Computed values

- VO5P (space group C2), temperature: 300: r²SCAN+U maximum directional κL at 300 K from the r2SCAN+U phonon Boltzmann transport equation 9.31 W/(m·K), average lattice thermal conductivity of the isotopically pure crystal at 300 K (BTE, r2SCAN+U) 7.22 W/(m·K), r2SCAN+U BTE 4ph share of heat-carrying phonon scattering at T = 300 K 16.7 %, phonon mean free path at 50% cumulative lattice thermal conductivity at 300 K (BTE, r2SCAN+U) 8.8 nm, lattice thermal conductivity along the a axis at 300 K from the Boltzmann transport equation with r2SCAN+U 8.55 W/(m·K), κ_lat,b (300 K, BTE, r²SCAN+U) 3.91 W/(m·K)
- copper tantalum oxide Cu2Ta4O11 (space group C2/c), temperature: 300: r²SCAN+U maximum directional κL at 300 K from the r2SCAN+U phonon Boltzmann transport equation 2.93 W/(m·K), average lattice thermal conductivity of the isotopically pure crystal at 300 K (BTE, r2SCAN+U) 2.14 W/(m·K), r2SCAN+U BTE 4ph share of heat-carrying phonon scattering at T = 300 K 16.9 %, phonon mean free path at 50% cumulative lattice thermal conductivity at 300 K (BTE, r2SCAN+U) 4.5 nm, lattice thermal conductivity along the a axis at 300 K from the Boltzmann transport equation with r2SCAN+U 1.91 W/(m·K), κ_lat,b (300 K, BTE, r²SCAN+U) 1.64 W/(m·K)
- NiSiO3 (space group R-3), temperature: 300: r²SCAN+U (remark: without scattering by spins) maximum directional κL at 300 K from the r2SCAN+U phonon Boltzmann transport equation 24.21 W/(m·K), average lattice thermal conductivity of the isotopically pure crystal at 300 K (BTE, r2SCAN+U) 23.79 W/(m·K), lattice thermal conductivity along the a axis at 300 K from the Boltzmann transport equation with r2SCAN+U 24.21 W/(m·K), κ_lat,b (300 K, BTE, r²SCAN+U) 24.21 W/(m·K), c-axis lattice thermal conductivity at 300 K from the Boltzmann transport equation with r2SCAN+U 21.37 W/(m·K)
- paramontroseite VO2, temperature: 300: r²SCAN+U (remark: without scattering by spins) maximum directional κL at 300 K from the r2SCAN+U phonon Boltzmann transport equation 17.48 W/(m·K), average lattice thermal conductivity of the isotopically pure crystal at 300 K (BTE, r2SCAN+U) 12.15 W/(m·K), lattice thermal conductivity along the a axis at 300 K from the Boltzmann transport equation with r2SCAN+U 7.86 W/(m·K), κ_lat,b (300 K, BTE, r²SCAN+U) 11.08 W/(m·K), c-axis lattice thermal conductivity at 300 K from the Boltzmann transport equation with r2SCAN+U 17.48 W/(m·K); vs observed: VO2 (P21/c): thermal conductivity = 3.5 W/(m K) (polycrystal, 99% dense, 295 K, laser flash)